First-principles data

WC run on Ba₂AlAu (space group P3m1) finished: atomic volume = 37.6 A^3/atom
hybrid DFT (HSE06) run on Ir, -2.25% strain along [111], no Poisson relaxation finished: computed band gap = 0.00 eV; vs measured: unstrained Ir (Fm-3m): band gap 0 eV (a metal, no gap)